First-principles data

GGA-PBEsol run on B2PSb (space group No. 160), +2% biaxial strain in the (0001) plane finished: Voigt–Reuss–Hill shear modulus = 103.3 GPa, aggregate Young's modulus Y (VRH) = 236.8 GPa, C11 = 244.6 GPa, C12 = 39.81 GPa, C13 = 34.69 GPa
GGA-PBEsol run on PbSnTe2 (space group No. 166) finished: Voigt–Reuss–Hill shear modulus = 29.36 GPa, aggregate Young's modulus Y (VRH) = 72.59 GPa, C11 = 83.48 GPa, C12 = 18.73 GPa, C13 = 35.06 GPa
PET-OMAD-S (machine-learned potential) run on Ba (barium) (space group No. 229) finished: Voigt–Reuss–Hill shear modulus = 5.26 GPa, aggregate Young's modulus Y (VRH) = 12.56 GPa, C11 = 13.06 GPa, C12 = 3.78 GPa, C44 = 5.71 GPa, highest phonon frequency at q = 0 for the cell used in the calculation = 72.97 cm^-1 [measured: shear modulus 4.8 GPa (bcc (A2), 298 K), Young's modulus 12.65 GPa (bcc), C11 12.6 GPa (single crystal), C12 8 GPa (single crystal), C44 9.5 GPa (300 K, inelastic neutron scattering)]
GGA-PBEsol run on Na2O (sodium oxide) (space group No. 225) finished: Voigt–Reuss–Hill shear modulus = 31.84 GPa, aggregate Young's modulus Y (VRH) = 78.42 GPa, C11 = 107.4 GPa, C12 = 19.30 GPa, C44 = 25.57 GPa, highest phonon frequency at q = 0 for the cell used in the calculation = 350.9 cm^-1
PBE+D3(BJ) run on brucite MgH2O2 (space group No. 164) finished: Voigt–Reuss–Hill shear modulus = 43.34 GPa, aggregate Young's modulus Y (VRH) = 103.8 GPa, C11 = 166.2 GPa, C12 = 46.48 GPa, C13 = 14.52 GPa [measured: shear modulus 35.8 GPa (Brillouin elastic constants), C11 156.7 GPa (brucite, trigonal, single crystal, 300 K, Brillouin scattering), C12 44.4 GPa (brucite (CdI2-type, trigonal), single crystal, 300 K, Brillouin spectroscopy), C13 12 GPa (brucite, trigonal, single crystal, 300 K, Brillouin scattering)]
PET-OMAD-S (machine-learned potential) run on HfZrAlN3 (space group No. 107) finished: Voigt–Reuss–Hill shear modulus = 164.4 GPa, aggregate Young's modulus Y (VRH) = 401.7 GPa, C11 = 460.2 GPa, C12 = 146.7 GPa, C13 = 121.6 GPa, C33 = 465.4 GPa
GGA-PBEsol run on ordered Mg0.5Zn0.5O (space group No. 187), +2% uniaxial strain along [1-100] finished: Voigt–Reuss–Hill shear modulus = 51.90 GPa, aggregate Young's modulus Y (VRH) = 138.7 GPa, elastic strain energy = 1.222 meV/atom, uniaxial stress (tension positive) = 1.983 GPa, VRH Poisson's ratio = 0.336
EAM (force field) run on PtCu2Al (space group No. 164) finished: Voigt–Reuss–Hill shear modulus = 24.52 GPa, aggregate Young's modulus Y (VRH) = 67.62 GPa, C11 = 166.4 GPa, C12 = 115.3 GPa, C13 = 59.09 GPa, C33 = 99.20 GPa
GGA-PBEsol run on beta-mercury sulfide finished: Voigt–Reuss–Hill shear modulus = 15.85 GPa, aggregate Young's modulus Y (VRH) = 43.72 GPa, C11 = 71.35 GPa, C12 = 54.68 GPa, C44 = 24.34 GPa, highest phonon frequency at q = 0 for the cell used in the calculation = 271.1 cm^-1 [measured: C11 81.3 GPa (β, 300 K), C12 62.2 GPa (β, 300 K), C44 26.4 GPa (β, 300 K)]
PET-OMAD-S (machine-learned potential) run on ordered Ba0.5Ca0.5S (space group No. 123) finished: Voigt–Reuss–Hill shear modulus = 30.14 GPa, aggregate Young's modulus Y (VRH) = 75.52 GPa, highest phonon frequency at q = 0 for the cell used in the calculation = 247.5 cm^-1, ΔE_mix vs. Fm-3m CaS and Fm-3m BaS = 124.5 meV/atom, VRH Poisson's ratio = 0.253, polycrystalline longitudinal elastic wave velocity v_l = 5.025 km s⁻¹
PET-OMAD-S (machine-learned potential) run on ZrGeO4 (zirconium germanate) (space group No. 88) finished: Voigt–Reuss–Hill shear modulus = 89.52 GPa, aggregate Young's modulus Y (VRH) = 236.2 GPa, C11 = 396.2 GPa, C12 = 171.2 GPa, C13 = 133.0 GPa, C33 = 314.4 GPa
GGA-PBEsol run on calcite-type gallium borate (space group No. 167) finished: Voigt–Reuss–Hill shear modulus = 107.2 GPa, aggregate Young's modulus Y (VRH) = 273.2 GPa, C11 = 427.4 GPa, C12 = 160.4 GPa, C13 = 108.7 GPa